Computed values

As measured, In2Te3 (F-43m) has a volume of 35.18 Å³/atom (diffraction). When monoclinic In2Te3 (space group P2_1/m, no. 11) is calculated with DFT (r2SCAN), the volume per atom is 36 Å³/atom.

When tetragonal ordered MgS0.5Te0.5 (space group I-42d, no. 122) (at p = 1 GPa) is calculated with DFT (r2SCAN), the minimum optical phonon frequency ω_min at the Γ point (imaginary modes negative) is 70.62 1/cm, the mean κ_lat (T = 300 K) is 8.644 W/(m K), the lattice thermal conductivity perpendicular to the c axis at room temperature is 8.764 W/(m K), the c-axis lattice thermal conductivity at room temperature is 8.403 W/(m K) and the average lattice thermal conductivity of the isotopically pure crystal at room temperature is 8.998 W/(m K).

We ran PET-MAD-S 1.6+D3(BJ) (machine-learned potential) on orthorhombic CaZnMg2O4 (space group Pmm2, no. 25) and found that its volume per atom is 10 Å³/atom.

When tetragonal Sn3Si11 (space group I-4m2, no. 119) is calculated with PET-OMat-S (machine-learned potential), the minimum optical phonon frequency ω_min at the Γ point (imaginary modes negative) is 51.22 1/cm, the mean κ_lat (T = 300 K) is 28.50 W/(m K), the lattice thermal conductivity perpendicular to the c axis at room temperature is 36.87 W/(m K) and the average lattice thermal conductivity of the isotopically pure crystal at room temperature is 30.78 W/(m K).

We ran DFT-PBEsol on orthorhombic CaMgRh2O2 (space group Fmmm, no. 69) (remark: doubtful) and found that its mean nearest-neighbour (NN) spacing is 2.024 angstrom, its lattice parameter a is 7.056 angstrom, its b-axis length is 8.067 angstrom and its mean O-site bond distance (CN = 2) is 1.963 angstrom.

When tetragonal ZrNbSb (space group I4/mmm, no. 139) ((100) in-plane biaxial strain of -2%) is calculated with DFT (r2SCAN), the lattice parameter c is 14.69 angstrom, the ρ_calc is 8.072 g/cm3, the mean nearest-neighbour (NN) spacing is 2.890 angstrom, the minimum first-shell distance around Sb is 2.872 angstrom, the d_max from Sb to its first coordination shell is 2.951 angstrom and the out-of-plane strain normal to (100) is 3.033 %.

We ran DFT (LDA) on tetragonal Hf2CuGe (space group P4/mmm, no. 123) and found that its DOS within ~0.2 eV of EF is 0.663 states/eV per atom and its average electron speed at the Fermi level is 3.572 10⁵ m/s.

When CaCu2Sn2 (space group C2/m) (-0.5% uniaxial strain along [001]) is calculated with hybrid DFT (HSE06), the theoretical energy band gap is 0.0 eV.